DFT results

Task: estimate the PBEsol result for Al₂CuAgTe₄ [I4̄2m].
Answer: formation energy from the elements -0.3 eV atom⁻¹

Task: estimate the PBEsol result for a (112̄0)-oriented Au₃RbSi surface [R3m] (10.2 Å slab).
Answer: specific surface energy 0.6 J m-2

Task: estimate the HSE06 result for a neutral V-on-Mo antisite (next to 8 Mo) in VMo8 [I4/mmm] (27-atom cell).
Answer: mean density of states in a window of roughly ±0.4 eV centred on E_F 0.445 states/eV per atom

Q: What does MVS give for A15 PdV₃ [Pm3̄n]?
A: The mean density of states in a window of roughly ±0.4 eV centred on E_F is 1.258 states/eV per atom.

Q: What does HISS give for a film with its surfaces parallel to the (100) planes of InNa₄Br₅ (≈14-Å-thick layer, film plane {310} in the underlying cubic frame, outermost Na exchanged for K)?
A: The theoretical lowest direct band-gap energy E_dir is 3.105 eV.

Task: estimate the SevenNet-0 (machine-learned potential) result for Co₄Cr [I4/m].
Answer: volume per atom 11 Å3/atom

Task: estimate the HSE06 result for a (100)-oriented Pt₂HfScSr surface [I4̄m2] (9.1 Å slab) (remark: doubtful: it includes the strain energy of another functional's geometry).
Answer: specific surface energy 1.3 J m-2

Task: estimate the PBEsol result for Ni substituting for Co (11-fold site) in CaCo6As4 [P-6m2] (1 in 18).
Answer: mean density of states in a window of roughly ±0.4 eV centred on E_F 0.681 states/eV per atom

Q: What does r2SCAN-L give for InTa₄C₃ [P6₃/mmc] (remark: doubtful: it includes the strain energy of another functional's geometry)?
A: The formation energy from the elements is -0.6 eV atom⁻¹.

Task: estimate the PBEsol result for a neutral vacancy on the As sublattice (site 6 of 6) in Al₇PAs₆ [R3m] (supercell size: 42 atoms) (remark: doubtful: the moment doesn't fit the electron count, so bands are partly filled on this k-mesh).
Answer: total spin magnetic moment of the cell 0.757 Bohr magnetons and largest local magnetic moment (spin contribution) 0.059 Bohr magnetons

Q: What does HSEsol give for the (10-11) surface of Ti2V4W3 [P-3m1] (10.2 Å film) (remark: doubtful: it includes the strain energy of another functional's geometry)?
A: The specific surface energy is 2.2 J m-2.

Task: estimate the PBEsol result for a (001)-oriented scheelite-type VScO₄ surface [I4₁/a] (10.5 Å slab).
Answer: theoretical band-gap energy 2.4 eV
Experimentally, bulk VScO4 (I41/amd) has an optical gap of 3.49 eV (77 K, lowest band of the luminescence excitation spectrum).

Q: What does LAK give for a Cr atom occupying a Bi lattice site in rhombohedral AlBiO₃ (sublattice concentration 1/8)?
A: The total spin magnetic moment of the cell is 3 Bohr magnetons and the largest local magnetic moment (spin contribution) is 2.929 Bohr magnetons.

Task: estimate the HSE06 result for neutral Ta on the Mo site (site 3 of 3) in Mo₆WTa [P4/mmm] (32-atom supercell, elemental reference states) (remark: doubtful: it includes the strain energy of another functional's geometry).
Answer: energy of formation -0.3 eV

Q: What does PBEsol give for Zn₃PtSc₃Si₂ [P6̄2m]?
A: The volume per atom is 16 Å3/atom.

Q: What does r²SCAN give for an I atom occupying a Te lattice site (site 2 of 8) in Zn₃Hg₅Te₈ [P1] (sublattice concentration 1/16)?
A: The a-axis lattice constant is 4.525 angstrom, the b-axis length is 10.23 angstrom, the unit-cell edge length c is 12.07 angstrom, the average nearest-neighbor distance at the 4-coordinate dopant site is 3.156 angstrom and the change in cell volume per atom is 1.902 %.